## BaSrTiZrO6 [F-43m]
GGA-PBEsol results
theoretical E<sub>g</sub>: 2.36 eV

## monoclinic InGa<sub>5</sub>N<sub>6</sub> [P2/m], using the Sc<sub>5</sub>InN<sub>6</sub> cell parameters
GGA-PBEsol results
remark: doubtful: the gap is so narrow that the bands may be crossed or inverted
theoretical E<sub>g</sub>: 0.05 eV

## BaSrF4 [R-3m]
GW (G0W0@PBE) results
theoretical E<sub>g</sub>: 9.80 eV

## monoclinic ordered Ga<sub>0.5</sub>Al<sub>0.5</sub>N [Cm]
r2SCANh results
theoretical E<sub>g</sub>: 3.96 eV

## trigonal Al<sub>2</sub>GaP<sub>3</sub> [P3m1]
LDA results
theoretical E<sub>g</sub>: 1.47 eV

## SrFeO2 [P4/mmm], +1.6% biaxial strain in the (001) plane
GGA-PBE results
theoretical E<sub>g</sub>: 0.00 eV

## tetragonal ordered Hf<sub>0.25</sub>Zr<sub>0.75</sub>O<sub>2</sub> [P-4m2], [110] axis strained by -3%, remaining dimensions unchanged
GW (G0W0@PBE) results
theoretical E<sub>g</sub>: 5.69 eV

## monoclinic RhCoLi<sub>2</sub>O<sub>4</sub> [C2/m], (100) biaxial strain, ε = -1.5%
HSE03 results
theoretical E<sub>g</sub>: 2.87 eV

## orthorhombic ZnHgCdS<sub>3</sub> [Imm2], +2.25% shear deformation between [001] and [100]
LDA results
theoretical E<sub>g</sub>: 0.56 eV

## Li2TiWO6 [P4/m]
HSE results
theoretical E<sub>g</sub>: 2.85 eV

## CrSi [P213], +3% biaxial strain in the (001) plane
GGA-PBEsol results
theoretical E<sub>g</sub>: 0.00 eV
measured: unstrained CrSi (P213): band gap 0 eV (metallic, no gap)

## Sb<sub>4</sub>S<sub>3</sub>SeTe<sub>2</sub>, freestanding sheet, uniaxial strain ε<sub>yy</sub> = +2.4%, y in-plane and ⊥ shortest lattice vector
HSE06@PBE results
theoretical E<sub>g</sub>: 0.97 eV

## bulk Janus 3R-MoSSe
HSE06@PBE results
theoretical E<sub>g</sub>: 1.15 eV
measured: MoSSe (P3m1): optical gap 1.68 eV (film, 1 layer, photoluminescence)

## Bi2Sc2Se3Te3 [Cm], at 6 GPa
PBE+D3(BJ) results
theoretical E<sub>g</sub>: 0.00 eV

## tetragonal Pb<sub>3</sub>NiP<sub>4</sub> [I-42m], (100) biaxial strain, ε = +2%
RPBE results
theoretical E<sub>g</sub>: 0.00 eV

## trigonal AlGa<sub>2</sub>PAs<sub>2</sub> [P3m1], (11-20) biaxial strain, ε = +0.75%
SCAN results
theoretical E<sub>g</sub>: 1.21 eV